DFT results

Q: What does r²SCAN+U give for AgCuNiF6 (Pc)?
A: The volume is 12.4 Å³/atom.

Q: What does r²SCAN give for MgReH9 (P-6)?
A: The volume is 11.0 Å³/atom.

Q: What does r²SCAN+rVV10 give for EuSO4 (I-42m)?
A: The volume is 13.9 Å³/atom.

Task: estimate the r²SCAN+rVV10 result for InTaSe$_{2}$ (P-6m2).
Answer: volume 23.4 Å³/atom

Task: estimate the r²SCAN result for HfAuIn (F-43m).
Answer: volume 22.1 Å³/atom

Task: estimate the PBE result for TiTa2AsN (Cmcm).
Answer: volume 14.2 Å³/atom

Task: estimate the PBE result for NaHg$_{2}$ (P6/mmm).
Answer: volume 25.8 Å³/atom
Experiment gives NaHg2 (P6/mmm) a volume of 23.58 Å³/atom (diffraction).

Task: estimate the PBEsol result for Li3PtTl (R3m).
Answer: volume 16.0 Å³/atom